With DFT-r2SCAN, we obtain for Ga2Rh3Mn (space group P-3m1) (remark: doubtful: it includes the strain energy of another functional's geometry) an enthalpy of formation of -0.73 eV atom⁻¹.
With DFT-r2SCAN, we obtain for a neutral titanium vacancy defect (VTi) (next to 6 N) in GaTi3CN (space group P-3m1) (48-site supercell) a mean radial displacement of the defect's first coordination shell (positive outward) of 0.082 Å and a maximum atomic displacement in the host lattice of 0.089 Å.
Calculations on the (11-20) surface of ZrCuGa (space group P-6m2) (4.1 Å film) with r2SCAN+D3(BJ)-ATM yield a vacuum work function of 4.27 eV.
Calculations on a film with its surfaces parallel to the (10-10) planes of Pd2Te3 (thickness ~11 Å, S replacing the outermost Te atoms) with optPBE-vdW yield a density of states within about 0.2 eV of the Fermi energy of 0.455 states/eV per atom.
Calculations on a neutral selenium vacancy defect (VSe) (next to 3 In and 3 Sb) in a sheet of InSbSe3 (20-site supercell) with mBEEF yield an electron affinity of 4.78 eV.
Calculations on a neutral Si vacancy in Ba2CuGeSi2 (space group Fmmm) (24-atom cell) with DFT-r2SCAN yield a density of states within about 0.4 eV of the Fermi energy of 0.402 states/eV per atom.
Calculations on tin replacing titanium (SnTi) in ordered Zr0.5Ti0.5Te2 (space group P2/m) (1 of 4 replaced) with HSE06+D3(BJ) yield a density of states within about 0.4 eV of the Fermi energy of 0.269 states/eV per atom.
In the lab, SrSnO3 (Pnma) shows a band gap of 3.88 eV (powder, optical absorption edge). With DD-RSH-CAM, we obtain for SrSnO3 (strontium tin oxide) (space group Imma) a calculated largest spacing between adjacent energy levels near the Fermi level of 4.586 eV and a calculated occupied-unoccupied gap of 4.586 eV.
Calculations on the (110) surface of IrCr5 (space group P4/mmm) (d_slab = 6.0 Å) with optB88-vdW (remark: doubtful) yield a magnetic moment of 0.30 Bohr magnetons per atom.
Calculations on a neutral manganese-on-rubidium antisite defect (MnRb) in Mn3Rb2Se4 (space group Ibam) (36-site supercell) with DFT-r2SCAN (remark: not the ground state) yield a net spin magnetisation per cell of 64 Bohr magnetons and a highest spin moment of any atom of 4.482 Bohr magnetons.
Calculations on a neutral palladium vacancy defect (VPd) (site 3 of 5) in ordered Ba0.5Ca0.5Pd5 (space group Pmmm) (24-atom simulation cell, with respect to the elemental phases) with DFT-PBEsol yield a formation enthalpy of 1.09 eV.
Calculations on a neutral Sn vacancy (next to 6 S) in a sheet of Sn2PtS5Se (27-atom cell) with DFT-PBEsol (remark: doubtful) yield a valence band maximum below the vacuum level of 5.35 eV.
Calculations on a neutral interstitial oxygen atom (O_{i}) in AuPd3P8 (space group R-3) (24-atom simulation cell, with respect to the elemental phases) with vdW-DF-C09 (remark: doubtful: it includes the strain energy of another functional's geometry) yield a formation enthalpy of -0.27 eV.
With DFT-PBEsol, we obtain for Al2AgCo (space group Cmme) an enthalpy of formation of -0.27 eV atom⁻¹.
With DFT-HSE06, we obtain for Ge substituting for Si (4-fold site) in Co3Si7 (space group Im-3m) (7.14% Ge) a calculated largest spacing between adjacent energy levels near the Fermi level of 0.417 eV and a calculated occupied-unoccupied gap of 0.417 eV.
With DFT-r2SCAN, we obtain for silver replacing indium (AgIn) (4-fold site) in In3Zn4La2Mg (space group C222) (1 of 9 replaced) a unit-cell parameter a of 6.333 Å, a lattice constant b of 6.338 Å, a lattice constant c of 11.31 Å, an average distance from the impurity site to the 4 nearest atoms of 2.658 Å and a ΔV/V (per-atom volumes) of -0.448 %.
With DFT-r2SCAN, we obtain for the (10-10) surface of PbPdYb (space group P-62m) (d_slab = 20.3 Å) a ⟨dNN⟩ of 2.902 Å, an extent of the slab's atomic coordinates along the surface normal of 18.75 Å and a minimum nearest-neighbour distance of 2.814 Å.
Calculations on a 2D sheet of TiCl3 (titanous chloride) (space group C2/c) (2 monolayers) with r2SCAN+D3(BJ) yield a cleavage energy Ecl of 0.21 J/m2.
With r2SCAN+rVV10, we obtain for the (110) surface of Al2Co5Ti3 (space group P4/mmm) (d_slab = 8.2 Å) (remark: doubtful) a magnetic moment of 0.22 Bohr magnetons per atom.
With PET-OMat-S (machine-learned potential), we obtain for niobium replacing molybdenum (NbMo) in MoP2 (molybdenum diphosphide) (space group Cmc21) (1 of 12 replaced) an energy of substitution of -0.30 eV.
Calculations on CdHgGeSe4 (space group I-4) with DFT-r2SCAN yield a calculated bandgap energy of 1.14 eV.
With DFT-PBEsol, we obtain for the (110) surface of GaCuZrSe3 (space group Cmcm) (d_slab = 10.8 Å) a valence band maximum below the vacuum level of 5.03 eV.
Calculations on ruthenium replacing copper (RuCu) in chalcopyrite copper thiogallate (1 of 10 replaced) with DFT (LDA) yield a net spin magnetisation per cell of 3 Bohr magnetons and a highest spin moment of any atom of 1.706 Bohr magnetons.
With DFT-r2SCAN, we obtain for As substituting for Ni in ilmenite NiTiO3 (space group R-3) (1 in 8) (remark: not the ground state) an energy of substitution of 2.72 eV.
Experiment gives MgMoO4 (C2/m) a formation enthalpy of -329.9 kcal/mol (298 K). With DFT-HSE06, we obtain for β-magnesium molybdate (remark: doubtful: it includes the strain energy of another functional's geometry) an enthalpy of formation of -2.36 eV atom⁻¹.
Calculations on a neutral O interstitial in PtNi6Sn (space group P-6m2) (24-atom cell) with DFT-r2SCAN yield a density of states within about 0.4 eV of the Fermi energy of 1.030 states/eV per atom, a spin polarization around the Fermi energy of -43.60 % and a highest spin moment of any atom of 0.544 Bohr magnetons.
With PET-OMat-S+D3(BJ) (machine-learned potential), we obtain for Na2TeI6 (space group R-3) an atomic volume of 37.3 Å^3/atom.
Calculations on CuLi5O4 (space group P-1) with r2SCAN-L (remark: doubtful: it includes the strain energy of another functional's geometry) yield an enthalpy of formation of -1.67 eV atom⁻¹.
Calculations on a neutral interstitial carbon atom (C_{i}) in BaSbAs2 (space group C2/m) (32-site supercell) with DFT-r2SCAN yield a density of states within about 0.4 eV of the Fermi energy of 0.134 states/eV per atom.
With SOGGA, we obtain for Sn2Pd3Au2 (space group C2/m) a density of states within about 0.2 eV of the Fermi energy of 0.324 states/eV per atom.
Calculations on the (110) surface of cubic Ca2Sn (space group Fm-3m) (10.6 Å film) with PBEsol+D3(BJ) yield a valence band maximum below the vacuum level of 2.88 eV.
With DFT-HSE06, we obtain for Sn3Ga12Sb6TeS2 (space group Fmm2) a ΔE_mix vs. Fmm2 Ga4SnSb2Te and Fmm2 Ga4SnSb2S of -4.410 meV per atom.